formula & space group & system & experiment & theory & result \\
\hline
LiTi$_2$O$_4$ spinel & - & - & - & B3LYP & calculated E$_g$ (direct) 0.86 eV \\
SrCd$_2$Sb$_2$ & P$\bar{3}$m1 & - & a = 4.709, c = 7.822 Å (diffraction) & revPBE & a 4.839 Å; cell length c 7.993 Å \\
alpha-tin selenide & - & - & SnSe (Fm-3m): volume 27.27 Å³/atom (diffraction) & optB86b-vdW & cell volume per atom 27.0 Å³/atom \\
rutile FeF2 & P42/mnm & - & formation enthalpy -168 kcal/mol (rutile) & revPBE & formation energy per atom -1.85 eV per atom \\
hexagonal Mn3Ge & P63/mmc & - & a = 5.36, c = 4.32 Å (hexagonal DO19) & r²SCANh & a 5.649 Å; cell length c 4.487 Å \\
Tl$_2$CdSnSe$_4$ & I$\bar{4}$2m & - & - & BLYP & cell volume per atom 33.4 Å³/atom \\
La4FeSb2S10 & Pbcm & - & volume 22.43 Å³/atom (293 K, diffraction) & GGA-PBE & cell volume per atom 22.6 Å³/atom \\
zircon-type europium orthovanadate & - & on the r2SCAN structure & - & LC-ωPBE & calculated E$_g$ (direct) 8.82 eV \\